With B3LYP, we obtain for Na2La2Sn3O10 in I4/mmm, no. 139 a calculated band-gap energy of 3.8 eV. Calculations on WMoC2 in Pmm2, no. 25 (-1.6% uniaxial strain along [010]) with SevenNet-0 (machine-learned potential) yield a volume per atom of 10 Å3/atom. Calculations on PbGe3Si2N8 in Pm, no. 6 with mBJ yield a calculated min. direct gap of 2.197 eV. With DFT-PBEsol, we obtain for TiSiC2 in R3m (+1.5% biaxial strain in the (0001) plane) a lowest zone-center optical phonon frequency (negative if imaginary) of 172.8 cm⁻¹. Calculations on filled skutterudite CeFe4P12 in Im-3 with DFT (LDA) yield a volume per atom of 13 Å3/atom. Calculations on ZrMoCS in P-6m2, no. 187 (+1% biaxial strain in the (0001) plane, other dimensions held) with DFT-PBEsol yield an average DOS within approximately ±0.4 eV of the Fermi level of 0.525 states/eV per atom, an E_strain of 3.351 meV atom⁻¹ and a mean biaxial stress (tension positive) of 4.165 GPa. With optB88-vdW, we obtain for full-Heusler MnNi2Ge (-3% uniaxial strain along [001]) an average DOS within approximately ±0.2 eV of the Fermi level of 0.690 states/eV per atom, a mean Fermi velocity ⟨vF⟩ of 3.854 10⁵ m/s, a spin polarisation in the vicinity of the Fermi level of -25.64 % and a largest single-site spin moment (m_max) of 3.247 μB. Calculations on gray antimony (Sb) (+1% uniaxial strain along [11-20]) with PET-OMAD-S (machine-learned potential) yield an E_strain of 0.605 meV atom⁻¹ and a uniaxial normal stress (compression negative) of 0.640 GPa. With DFT-PBEsol, we obtain for MnPdTe2 in P-3m1 a magnetic moment per atom of 0.9 Bohr magnetons per atom. With DFT-PBE, we obtain for CsAgO in I4/mmm, no. 139 (+2% biaxial strain in the (001) plane) (remark: without LO-TO splitting) a highest optical phonon frequency at Γ of 455 cm⁻¹. With DFT (LDA), we obtain for Ga2Al3As5 in R3m a hole effective mass (harmonic mean over directions) of 0.136 m_e. Calculations on Cs2TlMnH6 in Fm-3m, no. 225 with MS2 yield a magnetic moment per atom of 0.4 Bohr magnetons per atom. Calculations on TiO2 in P42/nmc (on the lattice of ZrO2) with DFT-PBEsol yield an average nearest-neighbor distance ⟨dNN⟩ of 1.953 angstrom and a mean distance between the titanium site and the 4 closest atoms of 1.953 angstrom. With DFT-PBE, we obtain for Ta2ZnGe in Pmmm, no. 47 an a-axis length of 2.858 angstrom, a cell parameter along the b axis of 4.042 angstrom, a lattice parameter c of 5.703 angstrom, a theoretical density of 12.60 g/cm3 and an average nearest-neighbor distance ⟨dNN⟩ of 2.852 angstrom. With PBE0, we obtain for ZrHf2S4Se2 in P3m1, no. 156 (+1% biaxial strain in the (0001) plane, other dimensions held) a calculated band-gap energy of 2.0 eV. Experiment gives PbF2 (Fm-3m) a highest zone-centre phonon of 257 cm⁻¹ (300 K, Raman scattering). Calculations on beta-PbF2 with DFT-PBEsol (remark: without LO-TO splitting) yield a highest optical phonon frequency at Γ of 249 cm⁻¹. With DFT-PBE, we obtain for LaIn3B4O12 in R32 a volume per atom of 12 Å3/atom. Calculations on GeSc2Te4 in I-4m2, no. 119 with PET-OMat-S (machine-learned potential) yield a volume per atom of 29 Å3/atom. Calculations on Sn3Si2 in Cm, no. 8 with LAK (remark: doubtful: it includes the strain energy of another functional's geometry) yield an E_f of 0.2 eV per atom. With DFT-PBEsol, we obtain for TiLi2Al in Fm-3m, no. 225 (remark: without LO-TO splitting) a highest optical phonon frequency at Γ of 473 cm⁻¹. When HfO2 (phase not stated) is measured, the electronic permittivity is 4 (refractive index squared) and the refractive index is 1.95 (infrared). Calculations on HfO2 in P3121 with r²SCAN+D3(BJ)-ATM yield a relative permittivity εr (electronic contribution, averaged over directions) of 2.574, a directionally averaged long-wavelength refractive index of 1.604 and a birefringence (ne − no) of 0.019. With DFT-PBE, we obtain for an isolated sheet of ZrS2 a lowest zone-center optical phonon frequency (negative if imaginary) of 142.3 cm⁻¹. With DFT (r2SCAN), we obtain for Hf4TiN5 in I4/mmm, no. 139 (+1% biaxial strain in the (001) plane) an out-of-plane strain ε⊥ for the (001) orientation of -0.526 %. Measurements on BeTe (F-43m) find a band gap of 2.8 eV. With DFT-PBE, we obtain for wurtzite BeTe a calculated band-gap energy of 2.2 eV.